Computed values

According to hybrid DFT (HSE06), an atomically thin sheet of MnBi$_{2}$S$_{4}$ (manganese bismuth sulfide) (biaxially strained in plane by +1%) has a theoretical band gap of 1.72 eV. At the PBE+D3(BJ) level, Sb$_{2}$SSe$_{2}$ (P3m1) (at a pressure of 3 GPa) shows a theoretical band gap of 0.23 eV. Measurements on Sb2SSe2 (alloy, Pnma) find a band gap of 1.25 eV (nanostructure, optical absorption). According to HSE06@PBE, InAlO$_{3}$ (indium aluminum oxide) (R32) has a theoretical band gap of 4.23 eV. According to DFT-PBEsol, Al$_{5}$N$_{4}$As (I$\bar{4}$) has a theoretical band gap of 1.76 eV. According to HSE06@PBE, orthorhombic diantimony trisulfide (with the lattice vectors of Sb$_{2}$Se$_{3}$) has a theoretical band gap of 1.85 eV. In experiments on unstrained Sb2S3 (orthorhombic, Pnma), the band gap is 1.7 eV (300 K). According to HSE06@PBE, SrPbHf$_{2}$Se$_{6}$ (strontium lead hafnium selenide) (Amm2) has a theoretical band gap of 1.29 eV. At the PBE+D3(BJ) level, the Cu-In compound Cu$_{7}$In$_{3}$ (C2) (with the lattice vectors of Ag$_{7}$In$_{3}$) shows a theoretical band gap of 0.00 eV. At the B3LYP level, AuCo4GaS8 (F-43m) (at 8 GPa) shows a theoretical band gap of 2.00 eV. At the HSE06@PBE level, Hf2SnO6 (P-3m1) shows a theoretical band gap of 4.12 eV. According to DFT-PBEsol, KCu$_{4}$O$_{3}$ (potassium copper oxide) (P4/mmm) has a theoretical band gap of 0.00 eV. According to PBE+rVV10L, SnPbI$_{4}$ (tin lead iodide) (P2/m) has a theoretical band gap of 1.87 eV. At the DFT-PBE level, RbIF$_{2}$ (R$\bar{3}$m) shows a theoretical band gap of 2.52 eV.